HSE06 hybrid DFT gives AlB$_3$As$_4$ in #160 a calculated smallest valence-to-conduction band gap at the same k-point of 1.669 eV.

revPBE0 gives CdZn$_3$S$_3$Te in #8 (-1.5% [100] uniaxial strain) a calculated smallest valence-to-conduction band gap at the same k-point of 1.992 eV, an energy relative to the unstrained structure of 1.186 meV/atom and a tension-positive uniaxial stress of -1.046 GPa.

DD-r2SCANH predicts that Cd5SSeTe3 in R3m has a calculated smallest valence-to-conduction band gap at the same k-point of 1.299 eV.

HSE06 hybrid DFT gives Sr$_4$GeTe$_5$ in #139 a calculated smallest valence-to-conduction band gap at the same k-point of 1.627 eV.

CAM-B3LYP predicts that calcium oxide (at p = 8 GPa) has a calculated smallest valence-to-conduction band gap at the same k-point of 8.987 eV. When CaO (NaCl structure, Fm-3m) at ambient pressure is measured, the smallest direct gap is 6.88 eV (2 K, at X).

HSE06 hybrid DFT predicts that zinc cyanamide in #122 (under uniaxial strain of -1.5% in the [110] direction, other dimensions fixed) has a calculated smallest valence-to-conduction band gap at the same k-point of 5.309 eV, an energy relative to the unstrained structure of 0.891 meV/atom and a tension-positive uniaxial stress of -1.436 GPa.

HSE06 hybrid DFT gives Zn$_2$TiSnO$_6$ in #146 a calculated smallest valence-to-conduction band gap at the same k-point of 4.736 eV.

TM predicts that K2LiIrBr6 in P-3m1 has a calculated smallest valence-to-conduction band gap at the same k-point of 1.742 eV.

OFR2 predicts that GaAl$_3$P$_3$Sb in #25 has a calculated smallest valence-to-conduction band gap at the same k-point of 0.997 eV.

HISS predicts that HgMg$_4$Se$_2$Te$_3$ in #160 has a calculated smallest valence-to-conduction band gap at the same k-point of 1.900 eV and a m$_h$* (harmonic average over directions) of 0.300 mₑ.

DD-PBE0 gives silica in #182 a calculated smallest valence-to-conduction band gap at the same k-point of 10.50 eV. Measurements on SiO2 (P42/mnm) find an optical gap of 8.75 eV (single crystal, 290 K, optical absorption threshold).

DFT-LDA gives SnSSe in I212121 (remark: doubtful: it relaxed to a cell whose proportions differ from the given one's by over 8%) a calculated smallest valence-to-conduction band gap at the same k-point of 1.127 eV.

r2SCAN+D3(BJ) gives cyanogen in #61 (at p = 3 GPa) a calculated smallest valence-to-conduction band gap at the same k-point of 4.214 eV.

TPSSh predicts that Sc$_5$YN$_6$ in #47 has a calculated smallest valence-to-conduction band gap at the same k-point of 0.609 eV.

vdW-DF3-opt2 predicts that In$_2$PbCl$_6$ in #146 has a calculated smallest valence-to-conduction band gap at the same k-point of 2.819 eV.

HSEsol predicts that AgCuHgSiTe4 in I-4 has a calculated smallest valence-to-conduction band gap at the same k-point of 0.742 eV and a m$_h$* (harmonic average over directions) of 0.179 mₑ.